DFT results

LAK run on InGa2B2P5 [I-4m2], (100) surface, 7.2 Å film (remark: doubtful: it includes the strain energy of another functional's geometry) finished: specific surface energy = 0.8 J/m2
PET-MAD-S 1.6 (machine-learned potential) run on Hf2CSi [#31], (100)-oriented surface, 4.8 Å thick film finished: specific surface energy = 2.6 J/m2
MACE-MPA-0 (machine-learned potential) run on A-type Y2O3 [P-3m1] finished: volume per atom = 14 Å3/atom; vs measured: Y2O3 (Ia-3): volume = 14.89 Å³/atom (diffraction)
DFT (LDA) run on Heusler SnNi2Li, (110)-oriented surface, 10.6 Å thick film (remark: doubtful: it includes the strain energy of another functional's geometry) finished: specific surface energy = 1.3 J/m2
PBE+D4 run on As4P3I3 [Cm] (remark: doubtful: it includes the strain energy of another functional's geometry) finished: E_form = -0.1 eV atom⁻¹
WC run on B1 GeC, (001)-oriented surface, 6.5 Å thick film finished: electronic DOS in a window of about ±0.2 eV centered on the Fermi energy = 0.438 states/eV per atom
DFT-HSE06 run on ordered In0.625Ga0.125Al0.25P0.75Sb0.25 [#6] (remark: doubtful: it includes the strain energy of another functional's geometry) finished: ΔE_mix vs. R3m In3AlP3Sb and R3m Ga3AlP3Sb = 17.51 meV atom⁻¹
rigid-ion Morse (force field) run on Ti2GeO6 [#21] finished: volume per atom = 18 Å3/atom
DFT (LDA) run on CuBiSeO [#129], (100)-oriented surface, 5.8 Å thick film finished: work function φ = 4.2 eV
DFT-PBEsol run on Pt2Si3 (platinum silicide) [#194], (0001)-oriented surface, 18.0 Å thick film finished: work function φ = 4.3 eV
DFT-r2SCAN run on C54-TiSi2, vanadium-for-titanium substitution, 12.5% V-doped finished: electronic DOS in a window of about ±0.4 eV centered on the Fermi energy = 0.307 states/eV per atom
PBEsol+D3(BJ) run on Te5Se [#3], (100)-oriented surface, 17.4 Å thick film finished: conduction band minimum below the vacuum level = 4.6 eV
PET-OMat-S (machine-learned potential) run on BaAg2TiS4 (barium silver titanium sulfide) [#23], (010)-oriented surface, 7.0 Å thick film finished: specific surface energy = 0.2 J/m2
DFT-r2SCAN run on Sr-Ag compound SrAg2 [#74], (110)-oriented surface, 6.0 Å thick film finished: electronic DOS in a window of about ±0.2 eV centered on the Fermi energy = 0.366 states/eV per atom
DFT-PBEsol run on ordered Hf1.5Ti0.5N [#38], (010)-oriented surface, 11.2 Å thick film finished: work function φ = 3.6 eV
rSCAN run on Pb2K2Si2O7 [#147], phosphorus-for-oxygen substitution (2-fold site), 1 of 14 replaced (remark: doubtful) finished: net spin magnetic moment per cell = 0.500 Bohr magnetons, largest single-site spin moment (m_max) = 0.171 Bohr magnetons
DFT-PBEsol run on pyrite IrO2, (001)-oriented surface, 7.3 Å thick film finished: mean nearest-neighbour distance = 1.934 Å, extent of the slab's atomic coordinates along the surface normal = 6.335 Å, shortest interatomic distance = 1.870 Å
HSE06@PBE run on WSTe [R3m], sheet, 1 layer (remark: doubtful) finished: ionization energy = 4.5 eV
DFT-PBE run on ordered Mg0.75Zn0.25SiN2 [#166] finished: me* = 0.34 m_e
DFT-r2SCAN run on Sb2Te3 [#166], ultrathin sheet, layer count 1 finished: conduction band minimum below the vacuum level = 4.1 eV
DFT-HSE06 run on chalcopyrite InAgSe2, (110)-oriented surface, 4.4 Å thick film finished: calculated direct band gap = 2.789 eV; vs measured: bulk InAgSe2 (I-42d): band gap = 1.2 eV
vdW-DF-C09 run on Ge2SiN4 [#11], (010)-oriented surface, 4.5 Å thick film finished: ionization energy = 6.0 eV
DFT-PBEsol run on ordered BeSiAs1.5P0.5 [#6] finished: electronic DOS in a window of about ±0.4 eV centered on the Fermi energy = 0.087 states/eV per atom, ΔE_mix vs. R3m BeSiP2 and R3m BeSiAs2 = 15.81 meV atom⁻¹
DFT-HSE06 run on layered perovskite TiLaKO4, (100)-oriented surface, 3.8 Å thick film finished: conduction band minimum below the vacuum level = 1.3 eV
PBE0 run on monoclinic HfO2 [P21/c], neutral O vacancy (4-fold site), 24-atom cell (remark: doubtful) finished: calculated largest gap near EF = 3.103 eV; vs measured: undoped HfO2 (monoclinic, P21/c): band gap = 6.0 eV (approximate)
DFT-PBE run on AlBN2 [#8], neutral missing boron atom (site 2 of 2), -0.5% biaxial strain in the (001) plane of the ordered structure, 32-atom supercell (remark: doubtful) finished: largest single-site spin moment (m_max) = 0.572 Bohr magnetons
DFT-PBEsol run on ordered Sn0.5Si0.5O2 [#65] finished: E_form = -2.2 eV atom⁻¹
DFT-PBE run on Mo3CrN4 (molybdenum chromium nitride) [#187], copper-for-chromium substitution, 1 of 4 replaced (remark: doubtful: it includes the strain energy of another functional's geometry) finished: ΔE_sub = 2.4 eV
PBE0@PBE run on zinc-blende CdS [F-43m], (110) surface, 10.4 Å film finished: ionization energy = 7.0 eV; vs measured: CdS (phase not stated): ionisation energy = 6.7 eV (single crystal, (110) face, 1x1 surface)
DFT-PBEsol run on ordered W0.5Mo0.5O2 [#65], (100)-oriented surface, 10.5 Å thick film finished: mean nearest-neighbour distance = 1.942 Å, extent of the slab's atomic coordinates along the surface normal = 9.948 Å, shortest interatomic distance = 1.831 Å
DFT-PBE run on Pd2BC2 [#139] finished: electronic DOS in a window of about ±0.2 eV centered on the Fermi energy = 0.350 states/eV per atom
DFT-PBEsol run on Cr2O3 [R-3c], neutral Li interstitial, 40-atom cell, O-rich finished: defect formation enthalpy ΔHf = -0.2 eV